Relaxed structures from a DFT study of interstitial N in In2O3 (Ia-3)

They can include metastable forms and reference structures, such as a clean host or a free molecule. Learned potentials proposed many of the starting structures, and made any amorphous part.

A periodic cell (In32NO48, charge +2, atomic moments summing to 0.8 μB), relaxed in r2SCAN with forces of up to 0.24 eV/Å left:
81
Lattice="0 0 -10.1568 0 10.1568 0 10.1568 0 0" pbc="T T T"
O 3.677 1.34 -9.209
O 6.485 3.747 -9.19
O 8.799 8.803 -9.163
O 1.384 6.54 -9.149
O 9.097 1.509 -8.907
O 4.065 8.67 -8.866
O 0.966 3.71 -8.839
O 8.777 5.998 -8.752
O 6.035 6.512 -8.823
O 6.385 0.956 -8.726
O 3.72 4.111 -8.741
O 1.307 9.368 -8.415
In 5.084 2.571 -7.969
In 10.019 7.484 -7.865
N 0.504 0.009 -7.628
In 7.955 0.002 -7.619
In 2.203 5.078 -7.618
In 7.227 5.079 -7.618
In 3.219 10.155 -7.616
In 10.017 2.674 -7.373
In 5.086 7.584 -7.267
O 1.307 0.779 -6.813
O 8.777 4.16 -6.485
O 3.721 6.046 -6.495
O 6.389 9.201 -6.511
O 4.067 1.485 -6.369
O 6.035 3.645 -6.414
O 0.966 6.446 -6.398
O 9.106 8.655 -6.333
O 8.8 1.356 -6.075
O 1.385 3.615 -6.088
O 6.487 6.41 -6.045
O 3.682 8.814 -6.026
In 7.612 2.888 -5.078
In 5.083 5.091 -5.071
In 2.535 7.273 -5.065
In 5.094 0.007 -5.041
In 2.577 2.271 -4.996
In 0.001 5.053 -5.048
In 7.566 7.916 -5.029
In 10.029 10.121 -4.968
O 6.515 1.344 -4.122
O 3.67 3.777 -4.093
O 8.733 6.399 -4.091
O 1.394 8.824 -4.098
O 0.978 1.414 -3.818
O 9.189 3.634 -3.753
O 6.423 4.114 -3.658
O 4.107 6.515 -3.74
O 6.031 8.734 -3.726
O 3.74 0.991 -3.636
O 1.344 6.045 -3.647
O 8.781 9.14 -3.573
In 5.099 2.564 -2.877
In 0.001 7.593 -2.861
In 2.205 0.001 -2.539
In 7.235 0 -2.54
In 2.889 5.079 -2.54
In 7.957 5.079 -2.541
In 0 2.565 -2.219
In 5.099 7.594 -2.203
O 8.779 1.018 -1.509
O 6.029 1.421 -1.354
O 1.344 4.112 -1.433
O 6.423 6.044 -1.422
O 3.739 9.166 -1.443
O 4.106 3.642 -1.34
O 9.189 6.524 -1.328
O 0.976 8.745 -1.261
O 1.392 1.333 -0.979
O 8.733 3.76 -0.99
O 3.669 6.38 -0.988
O 6.514 8.813 -0.957
In 10.025 0.039 -0.112
In 7.562 2.244 -0.055
In 2.576 7.887 -0.085
In 2.535 2.884 -0.014
In 0 5.104 -0.032
In 5.082 5.067 -0.009
In 7.612 7.269 -0.002
In 5.092 10.149 -0.037
